| Crystal | Symmetry | System | Theory | Remark | Volume [Å3/atom] | observed |
|---|---|---|---|---|---|---|
| PbSnTe₂ | #47 | - | DFT-r2SCAN | - | 33.7 | - |
| VAu2Ag6 | C2/m | - | DFT-PBEsol | not the ground state | 16.5 | - |
| Ir₄Rh₅Ni | #123 | - | DFT-r2SCAN | - | 13.7 | - |
| Cr₃GaC₂ | #194 | - | GAM | - | 10.6 | - |
| ReRh₅Ni₂ | #139 | - | DFT-PBEsol | - | 12.9 | - |
| In₂Al₄N₅As | #156 | - | MACE-MPA-0 (machine-learned potential) | - | 13.9 | - |
| SrPbGe2O6 | Fm-3m | - | WC | - | 11.2 | - |
| TaCo2 | Fd-3m | -0.75% biaxial strain in the (001) plane | PET-OMat-S (machine-learned potential) | - | 12.5 | unstrained TaCo2 (Fd-3m): volume 12.59 Å³/atom (diffraction) |
| Sc₂Cu₂Ga | #127 | - | DFT-r2SCAN | - | 16.8 | - |
| Sr₄PbSeI₂ | #10 | - | DFT-r2SCAN | - | 38.8 | - |
| Ba₃Sr₃Pb₂SbGe₃ | #5 | - | DFT-r2SCAN | - | 34.9 | - |
| Ti₄AlGaC₂ | #187 | - | rVV10 | - | 14.0 | - |